CaFeOSe [Cmc2<sub>1</sub>, no. 36] / HSE06 / computed band gap 3.03 eV [experimental value: band gap = 2.11 eV (polar orthorhombic layered polymorph (Cmc21), powder, diffuse reflectance UV-visible spectroscopy)]
ZnAlPSe (11-20) surface [R3m, no. 160] / r2SCAN / ionization potential 5.98 eV
Bi2CdO5 [Pbca] / HSE06 / computed band gap 1.44 eV
Y<sub>3</sub>RuIn [Pm-3m, no. 221] / r2SCAN / density 5.44 g/cm³ / energy above competing phases 226 meV/atom / cohesive energy 4.46 eV/atom / states at Fermi level 0.65 per eV per atom
Gd2S3-type Sc<sub>2</sub>O<sub>3</sub> [Pnma, no. 62] / diffusion Monte Carlo on cohesion (with LDA's fixed nodes, against r2SCAN) / correction by diffusion Monte Carlo to the cohesive energy -0.16 eV per atom
MgZnTe<sub>2</sub> [Pmn2<sub>1</sub>, no. 31] / r2SCAN+rVV10 / volume 30.7 Å³ per atom
Hf<sub>4</sub>N<sub>3</sub> [R3m, no. 160] / r2SCAN / volume 13.2 Å³ per atom
CuCdGaS<sub>3</sub> [Cm, no. 8] / r2SCAN+rVV10 / density 4.64 g/cm³ / energy above competing phases 27 meV/atom / cohesive energy 3.66 eV/atom